A15 Mo₃Ga (#223) by r2SCAN+D4 → volume per atom 14.9 Å³ per atom [expt.: volume = 15.11 Å³/atom (300 K, diffraction)]
ZrCl4 (P2/c) by PBE → volume per atom 35.8 Å³ per atom [expt.: volume = 27.82 Å³/atom (diffraction)]